Computed values

According to PBE+U, spinel CdCr2Se4 has a bulk modulus B0 of 61 GPa. In experiments on it, the bulk modulus is 81 GPa (powder, 300 K, synchrotron XRD in helium).
According to PBE+D3, Reuss's bound, as under hydrostatic pressure, InVO4 [Cmcm] has a bulk modulus B0 of 73 GPa. Experimentally, it has a bulk modulus of 69 GPa (powder, synchrotron X-ray diffraction in a diamond-anvil cell).
According to r2SCAN+D3, calcite CaCO3 [R-3c] has a bulk modulus B0 of 86 GPa. As measured, it has a bulk modulus of 71 GPa (calcite).
At the PBE0 level, orthorhombic CrAs shows a bulk modulus B0 of 103 GPa.
According to rVV10, Reuss's bound, as under hydrostatic pressure, trigonal Ca(OH)2 [P-3m1, no. 164] has a bulk modulus B0 of 38 GPa. Experiment gives Ca(OH)2 (P-3m1) a bulk modulus of 37.8 GPa (powder, static compression).
At the HSE06+D3, Reuss's bound, as under hydrostatic pressure level, alpha-BeH2 [Ibam] shows a bulk modulus B0 of 30 GPa.
At the optB86b-vdW, Reuss's bound, as under hydrostatic pressure level, rutile GeO2 [P42/mnm, no. 136] shows a bulk modulus B0 of 215 GPa. Measurements on it find a bulk modulus of 250 GPa (rutile type).
At the BEEF-vdW level, body-centered cubic Li shows a bulk modulus B0 of 16 GPa. When Li (Im-3m) is measured, the bulk modulus is 11.6 GPa (bcc, 298 K).
According to HSE06+D3, Reuss's bound, as under hydrostatic pressure, alpha-quartz-type GaAsO4 has a bulk modulus B0 of 37 GPa.
At the LDA, Reuss's bound, as under hydrostatic pressure level, O'3-NaNiO2 [C2/m] shows a bulk modulus B0 of 134 GPa. In the lab, it shows a bulk modulus of 119.6 GPa (monoclinic Jahn-Teller distorted layered, 290 K, high-pressure neutron powder diffraction).
According to DFT (PBE), PbBi2S4 [Pnma] (remark: it relaxed far from the starting structure) has a bulk modulus B0 of 32 GPa. Experimentally, PbBi2S4 (Pnma) has a bulk modulus of 43.9 GPa (galenobismutite, single crystal, single-crystal X-ray diffraction).
According to rVV10, monoclinic Cu2GeS3 [Cc, no. 9] has a bulk modulus B0 of 71 GPa.
At the B3LYP level, titanite-type CaSi2O5 [C2/c, no. 15] shows a bulk modulus B0 of 173 GPa. In the lab, it shows a bulk modulus of 178.2 GPa (titanite structure, A2/a, isothermal, high-pressure phase, K' fixed at 4, high-pressure X-ray diffraction).
According to r2SCAN meta-GGA, V2GeC MAX phase has a bulk modulus B0 of 196 GPa. Experimentally, it has a bulk modulus of 165 GPa (MAX phase).
According to PET-OMat, Reuss's bound at 300 K, on a structure that the potential relaxed and DFT didn't, tetragonal YCrO4 [I41/amd, no. 141] has a bulk modulus B0 of 114 GPa. In the lab, YCrO4 (I41/amd) shows a bulk modulus of 136 GPa (zircon, powder, 300 K, high-pressure XRD).
At the optB86b-vdW level, ordered chalcopyrite ZnSnP2 shows a bulk modulus B0 of 69 GPa. As measured, ZnSnP2 (I-42d) has a bulk modulus of 69.4 GPa (chalcopyrite, 298 K).
At the RPBE level, cubic V3Si shows a bulk modulus B0 of 186 GPa. In the lab, V3Si (Pm-3n) shows a bulk modulus of 171 GPa (300 K).
According to rev-vdW-DF2, Reuss's bound, as under hydrostatic pressure, hexagonal ReB4 [P63/mmc, no. 194] has a bulk modulus B0 of 303 GPa.
At the vdW-DF3-opt2 level, skutterudite RhSb3 shows a bulk modulus B0 of 92 GPa. In the lab, it shows a bulk modulus of 95 GPa (skutterudite).
According to vdW-DF3-opt2, Reuss's bound, as under hydrostatic pressure, 1T-VSe2 [P-3m1, no. 164] has a bulk modulus B0 of 38 GPa. Experimentally, it has a bulk modulus of 46.5 GPa (1T trigonal, 300 K, high-pressure powder x-ray diffraction).
According to DFT (PBEsol), rutile TiO2 [P42/mnm, no. 136] has a bulk modulus B0 of 228 GPa. Measurements on it find a bulk modulus of 217.1 GPa (rutile, adiabatic).
According to B3LYP, calcite-type MgCO3 has a bulk modulus B0 of 110 GPa. In experiments on it, the bulk modulus is 107 GPa (calcite structure, powder, 300 K, high-pressure energy-dispersive XRD).
According to B3LYP, trigonal Pb5Ge3O11 [P3, no. 143] has a bulk modulus B0 of 28 GPa. As measured, it has a bulk modulus of 39.44 GPa (trigonal, single crystal, 298 K, Hill average of single-crystal constants, adiabatic, resonance).
At the r2SCANh level, PdCrO2 [R-3m] shows a bulk modulus B0 of 196 GPa.
According to r2SCAN+D4, TiBe12 [I4/mmm] has a bulk modulus B0 of 130 GPa. Measurements on TiBe12 (I4/mmm) find a bulk modulus of 123 GPa.
According to DFT-LDA, rhombohedral B4C has a bulk modulus B0 of 243 GPa. As measured, it has a bulk modulus of 248 GPa.
At the optB86b-vdW, Reuss's bound, as under hydrostatic pressure level, orthorhombic Ba2YCu3O7 shows a bulk modulus B0 of 121 GPa. When it is measured, the bulk modulus is 114.8 GPa (single crystal, high-pressure X-ray diffraction).
At the HSE06, Reuss's bound, as under hydrostatic pressure level, dreyerite (BiVO4) shows a bulk modulus B0 of 117 GPa. When BiVO4 (C2/c) is measured, the bulk modulus is 150 GPa.
According to revTPSS, rhombohedral PrAlO3 [R-3c, no. 167] has a bulk modulus B0 of 197 GPa.
According to PBE0, cubic HgTe [F-43m, no. 216] has a bulk modulus B0 of 41 GPa. When it is measured, the bulk modulus is 45.5 GPa.
At the optB88-vdW level, Ti2AlC MAX phase [P63/mmc] shows a bulk modulus B0 of 138 GPa. When it is measured, the bulk modulus is 144 GPa (polycrystal, ultrasonic speeds of sound).
According to BEEF-vdW, rock-salt CrN has a bulk modulus B0 of 232 GPa. In the lab, it shows a bulk modulus of 257 GPa (powder, 300 K, synchrotron X-ray diffraction in a large-volume press).